Calculated properties

FeMoAs2 (Pmc21) by r2SCAN+SOC -> orbital contribution to the Fe magnetic moment with spins oriented along the a axis 0.071 μB
ordered In0.5Al0.5Sb (I-42d), native Al interstitial, at the chemical potential limit most favorable to the defect by r2SCAN+rVV10 with HSE06 band edges -> ΔEf(q = +2) with the Fermi energy at the VBM 1.46 eV, ΔEf(q = +1) with the Fermi energy at the VBM 1.25 eV, ΔEf(q = -1) with the Fermi energy at the VBM 3.51 eV, ΔEf(q = -2) with the Fermi energy at the VBM 5.50 eV
NiNbTe5 (Cmcm), mobile electrons by r2SCAN+SOC (remark: The undoped crystal's own electrons and holes change the coefficient by 10 μV/K or more up to 10²⁰ per cm³ at 300 K, up to 10²⁰ at 600 K and up to 10²¹ at 900 K, and the second set's often at heavier doping and lower temperature too. Those values hang on the overlap, and on giving electrons and holes the same relaxation time. r2SCAN can close a real gap. HSE06 gives these bands no gap) -> thermoelectric power at 300 K and a carrier density of 1e+18 cm⁻³ -1 μV/K, thermoelectric power at 300 K and a carrier density of 1e+19 cm⁻³ -1 μV/K, thermoelectric power at 300 K and a carrier density of 1e+21 cm⁻³ 1 μV/K
eta-carbide-type Ni2Ti4O by r2SCANh -> formation energy -1.16 eV per atom
CuBaTeF (P4/nmm), at the r2SCAN geometry by G₀W₀@PBE -> calculated E_gap 2.09 eV [experiment: band gap 2.3 eV]
Sc3Pt on amorphous SiO2 by DFT-r2SCAN (remark: a learned potential made the glass; the effective work function missed its lab check) -> ideal work of separation with unrelaxed surfaces 2.692 J m-2
Nb4SnBa6O18 (R-3m), substitutional W on the Nb site, 6c lattice site at (0, 0, 0.45) in reduced coordinates by r2SCAN with HSE06 band edges (remark: further charges may be stable) -> (1+/0) level's depth below the conduction band minimum 0.74 eV
ZnNi2Ba2 (C2/m) by r2SCAN+rVV10 -> atomization energy per atom 3.30 eV per atom, N(EF) 0.83 per eV per atom, band value of the electronic specific heat coefficient 9.85 mJ/(mol K²), ρ_calc 5.35 g/cm³
a-Fe66B18Si16 by DFT-r2SCAN (remark: a learned potential made the glass) -> E-modulus 166.439 GPa
Hf3N4 (hafnium(IV) nitride) (C2/m), substitutional Ta on the Hf site, 4i site at (0.23, 0, 0.73) by r2SCAN with HSE06 band edges (remark: further charges may be stable) -> (1+/0) level relative to the valence band maximum 1.88 eV
Cs2AgI5 (Fmmm) by r2SCAN+rVV10 shifted to the HSE06 gap -> refractive index n (λ = 589 nm) 2.36
PtPdBaO6 (P312) by DFT-r2SCAN -> square root of the per-axis mean-square displacement (MSD) of Ba at 0 K 0.040 angstrom, square root of the per-axis mean-square displacement (MSD) of Pd at 0 K 0.032 angstrom, square root of the per-axis mean-square displacement (MSD) of Pt at 0 K 0.029 angstrom, square root of the per-axis mean-square displacement (MSD) of O at 0 K 0.058 angstrom
ordered Sr3Sb0.5P1.5 (P21/m) by HSE06+SOC -> undoped Seebeck coefficient at 600 K -328 μV/K
Al5Ti2Sc (I4/mmm), neutral Sc vacancy, Sc-rich conditions by DFT-r2SCAN (remark: ends as Ti on Sc's site beside a vacancy of Ti) -> E_f 2.22 eV
AlLa3O (Cmcm) by r2SCAN+rVV10 -> magnetic moment per atom 0.00 μB/atom
Co2LaGe2 (I4/mmm) by r2SCAN+SOC -> MAE per unit volume 0.44 MJ/m³, anisotropy energy E_ani 0.12 meV per magnetic atom
ScCrNbO6 (P-31c) by r2SCAN+SOC -> MAE per unit volume -0.38 MJ/m³, anisotropy energy E_ani -0.24 meV per magnetic atom
OsFeRbO6 (P312), recoil-free γ-ray resonance absorption by osmium-189 by DFT-r2SCAN -> Os quadrupole coupling constant -9.07 mm/s, EFG Vzz (Os) -12.7 ×10²¹ V/m², EFG asymmetry parameter η at the Os site 0.01
PtY3N (Cmcm) by DFT-r2SCAN -> EFG Vzz (N) 0.94 ×10²¹ V/m², EFG asymmetry parameter η at the N site 0.54, magnitude of CQ(N) 0.466 MHz, max. NQR freq. (N) 0.413 MHz
ScOCl (scandium oxychloride) (Pmmn), mobile electrons by HSE06+SOC -> thermoelectric power at 600 K and a carrier density of 1e+18 cm⁻³ -783 μV/K, thermoelectric power at 600 K and a carrier density of 1e+19 cm⁻³ -584 μV/K, thermoelectric power at 600 K and a carrier density of 1e+20 cm⁻³ -387 μV/K, thermoelectric power at 600 K and a carrier density of 1e+21 cm⁻³ -196 μV/K
Ni15Mn2Ca2 (R-3m) by r2SCAN+SOC -> Mn orbital moment for magnetization along the c axis 0.015 μB, orbital contribution to the Mn magnetic moment with spins oriented along the a axis 0.015 μB
C8H8Ag2N4O5S (P-1) by r2SCAN+rVV10 shifted to the HSE06 gap -> E_onset (direct absorption, α = 10/μm) 3.97 eV
Fe2(C2O4)(HPO4)2·2H2O (P-1) by r2SCAN+SOC -> orbital moment μL of Fe for spins parallel to [1 0.59 −0.32] 0.015 μB, orbital moment μL of Fe for spins parallel to [1 −0.32 0.44] 0.014 μB
ZrPN3 (C2/c) by DFT-r2SCAN -> polaron mass for electrons 1.2 m₀, hole polaron effective mass 2.1 m₀